Sr11Cd6Sb12 (C2/m): calculated and measured properties

Volume: calculated: r2SCAN 32.82 Å³/atom; r²SCAN+rVV10 32.2 Å³/atom | experiment: 32.08 Å³/atom (diffraction)